First-principles data

- Cr2 Mo1 N4 W1 (P-6m2, hexagonal), (11-20) face, 4.2 Å slab: HSE06 computed band gap E$_g$ 0.00 eV
- Ca3Mg6Sb2PAs3 (P31m): evGW0@r²SCAN computed band gap E$_g$ 2.08 eV
- Ga1 Mg2 N4 Sb1 (Pmc2$_1$, orthorhombic): sX-LDA computed band gap E$_g$ 1.70 eV
- W3MoS8 (Pm), sheet, 2 layers: HSEsol computed band gap E$_g$ 1.79 eV [expt.: Mo0.25W0.75S2 (alloy, P63/mmc): optical gap = 1.9 eV (1 layer, reflectance contrast at room temperature)]